compound & symmetry & case & experiment & functional & remark & atomic volume [Å³/atom] \\
\hline
rhombohedral SrLa$_2$Pd$_9$ & R$\bar{3}$m, no. 166 & at p = 8 GPa & - & PET-MAD-S 1.6 (machine-learned potential) & - & 18.2 \\
tetragonal CrHfF$_6$ & I4/mmm, no. 139 & FM ordering & - & GGA-PBEsol & - & 17.0 \\
Mg4TaAg5 & P4/mmm & - & - & TM & doubtful: it relaxed to a cell whose proportions differ from the given one's by over 8% & 17.5 \\
Ti8Cr & I4/mmm & - & - & PET-OMat-S (machine-learned potential) & - & 16.6 \\
Hf4IrRh3As4 & P-43m & - & - & r²SCAN & - & 18.5 \\
CdZrSi2O7 & C2 & -3% uniaxial strain along [100] & - & MACE-MPA-0 (machine-learned potential) & - & 12.7 \\
cubic VPt$_3$ & Pm$\bar{3}$m, no. 221 & under biaxial strain of +2% in the (001) plane & unstrained VPt3 (Pm-3m): volume 14.49 Å³/atom (diffraction) & r²SCAN & - & 15.2 \\
tetragonal ZrSnSe$_2$S$_2$ & P$\bar{4}$, no. 81 & - & - & r²SCAN & - & 31.4 \\
hexagonal Ag$_5$Si & P$\bar{6}$2m, no. 189 & - & - & r²SCAN & - & 16.8 \\
Y3NiZn2Al3 & P-62m & +1% uniaxial strain along [0001] & - & vdW-DF3-opt1 & - & 19.0 \\
monoclinic TaTiW$_4$ & C2/m, no. 12 & uniaxial strain ε = +1.6% along [010] & - & r²SCAN & - & 16.4 \\
monoclinic Ag$_2$Sc$_2$Te$_3$Se & Pc, no. 7 & - & - & HSE & - & 32.7 \\
cubic TiCo & Pm$\bar{3}$m, no. 221 & - & - & LDA & not the ground state; doubtful & 12.2 \\
trigonal Ba$_3$ScSn$_2$O$_9$ & P$\bar{3}$m1, no. 164 & - & - & r²SCAN & - & 14.4 \\
NbS3 & Cmcm & - & - & rVV10 & - & 19.0 \\
Cr & Im-3m & - & volume 11.99 Å³/atom (diffraction) & r²SCAN & - & 11.2 \\
Ba2OTe & P4/nmm & -3% biaxial strain in the (001) plane & unstrained Ba2OTe (P4/nmm): volume 31.49 Å³/atom (200 K, diffraction) & GAM & - & 32.7 \\
trigonal Mg$_5$HgS$_4$Se$_2$ & P3m1, no. 156 & - & - & HSE & - & 24.3 \\
tetragonal CoPt$_4$Ni$_3$ & I4/mmm, no. 139 & - & - & r²SCAN & - & 13.2 \\
trigonal Ca$_2$YTe$_3$ & P$\bar{3}$m1, no. 164 & - & - & r2SCAN+D3(BJ)-ATM & - & 30.6 \\
hexagonal LiGeP & P6$_3$mc, no. 186 & - & - & r²SCAN & - & 18.7 \\
tetragonal BeCu$_2$SiS$_4$ & I$\bar{4}$2m, no. 121 & - & - & HSE & - & 16.8 \\
Li4NCl & R-3m & +3% biaxial strain in the (10-10) plane & - & GGA-PBEsol & - & 12.9 \\
monoclinic HfSnS$_2$Se$_2$ & C2/m, no. 12 & - & - & rVV10 & - & 25.1 \\